Simulation summary

Sc2WN4 in Fddd, orthorhombic by PBEsol => atomic volume 12.7 Å^3/atom
MgWN2 in P6_3mc, hexagonal by BEEF-vdW => atomic volume 11.1 Å^3/atom
LaNi4Ga in Cmmm, orthorhombic by PBEsol => atomic volume 14.3 Å^3/atom
SrLi2GeS2Se2 in C2 by r²SCAN => atomic volume 22.7 Å^3/atom
Ga2AlP3 in Cmc2_1, orthorhombic by GFN1-xTB (tight binding) => atomic volume 22.1 Å^3/atom
Ca4TiSiO8 in Cmmm, orthorhombic by MACE-MPA-0 (machine-learned potential) => atomic volume 11.7 Å^3/atom
ZrCuSi2 in P4/nmm by PBEsol => atomic volume 15.1 Å^3/atom
α-arsenic triselenide, +1.5% biaxial strain in the (010) plane by r²SCAN+D3(BJ) => atomic volume 26.8 Å^3/atom [experiment: unstrained As2Se3 (P21/c): volume = 25.93 Å³/atom (diffraction)]